Calculated properties

Formula  Symmetry  Functional  Remark  Vickers hardness (empirical estimate) [GPa]  Longitudinal speed of sound in a polycrystal [km/s]  Transverse speed of sound in a polycrystal [km/s]  Elastic Debye temperature [K]  measured
SnGe7  #215  MACE-MPA-0 (machine-learned potential)  -  4.923  4.528  2.486  283.4  -
zinc-blende GaN  F-43m  RPBE+D3  -  14.04  7.277  4.023  581.3  Knoop hardness = 1830 kgf/mm² (zincblende); GaN (P63mc): transverse speed of sound = 4.444 km/s (single crystal, average of measured single-crystal elastic constants), Debye temperature = 600 K (298 K); GaN (wurtzite, P63mc): longitudinal speed of sound = 8 km/s
zinc-blende InP  #216  GFN1-xTB (tight binding)  -  3.898  4.750  2.385  266.5  microindentation hardness = 540 kgf/mm², longitudinal speed of sound = 5.13 km/s, transverse speed of sound = 3.08 km/s, Debye temperature = 321 K
3C-GaP  -  GFN1-xTB (tight binding)  -  5.959  5.718  3.261  382.0  nanoindentation hardness = 10.9 GPa (load 0.01 N), longitudinal speed of sound = 6.33 km/s, transverse speed of sound = 3.75 km/s, Debye temperature = 445 K (cubic, 300 K)
AlAs  Pa-3  GFN1-xTB (tight binding)  -  5.327  5.108  2.843  350.9  AlAs (F-43m): longitudinal speed of sound = 5.7 km/s (approximate, derived from GaAs/AlAs superlattice line frequencies with elastic model, along growth axis, Raman folded acoustic phonons); AlAs (sphalerite, F-43m): Debye temperature = 417 K; AlAs (zincblende, F-43m): Vickers hardness = 5 GPa
InSb-I  -  PBE+D3(BJ)  -  3.031  3.494  1.885  191.9  microindentation hardness = 220 kgf/mm², longitudinal speed of sound = 3.7 km/s, transverse speed of sound = 1.91 km/s (293 K), Debye temperature = 200 K (calorimetric, limit at 0 K)
AlSb  F-43m  PET-MAD-S 1.6 (machine-learned potential)  -  3.969  4.536  2.509  269.1  Knoop hardness = 4 GPa, longitudinal speed of sound = 4.91 km/s, transverse speed of sound = 2.84 km/s, Debye temperature = 292 K
spinel Sn3N4  Fd-3m  PET-OMat-S (machine-learned potential)  -  14.26  6.247  3.628  501.8  Vickers hardness = 11 GPa (load 1 N)
zinc-blende GaAs  -  MACE-MPA-0 (machine-learned potential)  -  5.016  4.629  2.557  295.6  Knoop hardness = 750 kgf/mm² (300 K), longitudinal speed of sound = 5150 m/s, transverse speed of sound = 3.35 km/s (single crystal, 300 K, piezoelectrically active shear mode), Debye temperature = 348 K (zinc blende, from elastic constants)
zinc-blende GaSb  -  PBEsol  -  4.607  4.053  2.340  253.1  Knoop hardness = 450 kgf/mm² (300 K), longitudinal speed of sound = 4.3 km/s, transverse speed of sound = 2.52 km/s, Debye temperature = 266 K (zincblende, 300 K)
GaIn3Sb4  #215  PBE  -  3.138  3.504  1.967  199.6  -
Al4PN3  #215  r2SCAN+D3(BJ)  -  14.50  9.886  5.641  805.5  -
AlB3P4  #215  MACE-MPA-0 (machine-learned potential)  -  8.238  8.027  4.375  612.4  -
Ga3InSb4  P-43m  PBEsol  doubtful  3.422  3.754  2.012  215.1  -
diamond-cubic Ge  Fd-3m  MACE-MPA-0 (machine-learned potential)  -  6.402  5.019  2.867  331.7  microindentation hardness = 800 kgf/mm² (single crystal), longitudinal speed of sound = 5400 m/s (low frequency), transverse speed of sound = 3.2 km/s (cubic), Debye temperature = 360 K (approximate value)
B4P3N  P-43m  GFN1-xTB (tight binding)  -  24.13  11.64  7.281  1096  -
InN  F-43m  optB86b-vdW  -  7.529  5.359  2.716  361.0  InN (P63mc): Vickers hardness = 11.2 GPa; InN (wurtzite, P63mc): Debye temperature = 660 K (calorimetric, calorimetry)
α-Sn  #227  GFN1-xTB (tight binding)  -  2.426  3.741  1.675  172.9  Debye temperature = 210 K (gray, calorimetric, low-temperature limit); Sn (I41/amd): Vickers hardness = 5 kgf/mm² (typical value), longitudinal speed of sound = 3320 m/s (298 K, rolled), transverse speed of sound = 1.67 km/s (298 K)
Al4SbAs3  P-43m  MACE-MPA-0 (machine-learned potential)  -  4.597  5.393  2.825  322.9  -
B3 AlP  -  GFN1-xTB (tight binding)  -  5.709  7.300  4.110  489.6  microindentation hardness = 5.5 GPa, Debye temperature = 687 K (300 K)
Al4Sb3P  #215  PET-OMAD-S (machine-learned potential)  -  4.460  4.967  2.744  304.7  -
willemite-II Si3N4  I-43d  PET-MAD-S 1.6 (machine-learned potential)  -  23.33  11.55  6.663  1038  Si3N4 (amorphous): transverse speed of sound = 6200 m/s (298 K); Si3N4 (cubic spinel (gamma), Fd-3m): longitudinal speed of sound = 12.55 km/s (ceramic, Brillouin scattering); Si3N4 (phase not stated): Vickers hardness = 1600 kgf/mm² (ceramic, HV10 load), Debye temperature = 1150 K
Sn5Si3  P-43m  PBEsol  -  4.754  4.450  2.538  274.0  -
In4AsN3  #215  PET-MAD-S 1.6 (machine-learned potential)  -  6.249  4.963  2.518  318.7  -
In4As3N  P-43m  LDA  doubtful: differences from other cells or methods may come from unequal k-meshes, smearings or other settings  3.996  4.215  2.094  242.5  -
zinc-blende SnC  #216  PET-OMat-S (machine-learned potential)  -  13.23  5.968  3.640  471.0  -
C  Fd-3m  CHGNet 0.3.0 (machine-learned potential)  -  37.09  13.58  8.378  1540  Knoop hardness = 8000 kgf/mm², or 78.45 GPa (diamond, natural), longitudinal speed of sound = 18000 m/s (diamond), transverse speed of sound = 12.8 km/s (diamond), Debye temperature = 2200 K (diamond, single crystal, calorimetric)
In4Sb3P  #215  AM05  -  3.503  3.727  2.058  214.1  -
InAs  #205  r2SCAN+rVV10  -  4.714  4.061  2.260  253.7  InAs (F-43m): microindentation hardness = 3.84 GPa, longitudinal speed of sound = 4.35 km/s, transverse speed of sound = 2.35 km/s, Debye temperature = 262 K
3C-SiC  -  PET-OMAD-S (machine-learned potential)  -  26.20  11.75  7.343  1105  microindentation hardness = 25.5 GPa (β), longitudinal speed of sound = 11.2 km/s (cubic), Debye temperature = 1200 K (3C, 300 K); SiC (P63mc): transverse speed of sound = 7.62 km/s (ceramic, pressureless sintered Regular Hexoloy, residual porosity, density 3.152 g/cm3, ultrasonic)
In4PN3  #215  PBE  doubtful  5.357  4.925  2.430  307.7  -
zinc-blende SnGe  -  r2SCAN  -  5.440  4.333  2.555  275.0  -